Simulation summary

At the DFT (r2SCAN) level, As$_{2}$MgNi$_{4}$ (P4$_{2}$/mnm) shows a cell volume per atom of 13 Å³/atom.
According to DFT (r2SCAN), the (010) surface of F$_{4}$LiSc (Pbcn) has a surface energy per unit area of 0.4 J m⁻².
According to DFT (r2SCAN), HfNZr (P3m1) (spin polarization neglected) has a D$_{calc}$ of 9.84 g/cm3, a cohesive energy E$_{c}$ of 6.96 eV atom⁻¹ and a total DOS at the Fermi energy of 0.855 per eV per atom.
At the r2SCAN+rVV10 level, Sb$_{2}$Te$_{3}$ (Pnma) shows a modulus of rigidity of 9 GPa and an elastic modulus (E) of 24 GPa. In the lab, Sb2Te3 (R-3m) shows a shear modulus of 18 GPa (polycrystal, 300 K, resonant ultrasound) and a Young's modulus of 45 GPa (polycrystal, 300 K, resonant ultrasound).
At the DFT (r2SCAN) level, Ba3As14 (P21/c) shows an incompressibility of 21 GPa.
According to HSEsol, cubic Li3Bi (Fm-3m) has a computed electronic band gap of 0.8 eV. Experiment gives it a band gap of 0.7 eV (thermal gap).
According to revTPSS, NaPb$_{2}$Pt (Cmcm) has an E$_{f}$ of -0.2 eV atom⁻¹.
According to DFT (r2SCAN), the (001) surface of CoN$_{2}$Sr$_{2}$ (I4/mmm) has a surface energy per unit area of 0.7 J m⁻².